monoclinic AuIr$_3$La$_6$ [P2$_1$/m, no. 11] by DFT-r2SCAN -> states at Fermi level with spin-orbit coupling 0.60 per eV per atom
Sc2NbRu3 [Cmmm] by DFT-r2SCAN -> elastic constant (C11) 310 GPa, elastic constant (C12) 153 GPa, elastic constant (C13) 96.9 GPa, elastic constant (C22) 309 GPa, elastic constant (C23) 99.5 GPa, elastic constant (C33) 335 GPa
tetragonal GaNb$_5$P$_2$ [I4/mcm, no. 140] by DFT-r2SCAN -> width of hyperbolic range 0.00 eV, mean interband ε2 from 800 to 2500 nm 40
rhombohedral Np$_3$CeNa$_4$Te$_8$ [R-3m, no. 166] by r²SCAN+rVV10 -> mean Bader charge (Na) 0.86 e, mean Bader charge (Ce) 1.70 e, mean Bader charge (Np) 1.67 e, mean Bader charge (Te) -1.27 e
trigonal AgKSeO$_4$ [P31c, no. 159] by DFT-r2SCAN -> distance to the next valence band 0.00 eV
NiSc2SnO6 [R3] by DFT-HSE06 -> theoretical least direct gap 4.86 eV, theoretical band gap with spin-orbit coupling 4.81 eV
monoclinic InK$_2$RbBr$_4$ [P2/m, no. 10] by r²SCAN+rVV10 -> bulk over shear modulus 2.37, longitudinal sound speed 2.88 km/s, transverse sound speed 1.49 km/s, mean sound speed 1.67 km/s, Debye temperature 150 K, minimum lattice thermal conductivity 0.30 W/(m K)
SnB2O3F2 [P31m] by GW (G₀W₀@r²SCAN) -> theoretical band gap 7.27 eV [experimental value: band gap = 5.1 eV (powder, UV-vis reflectance)]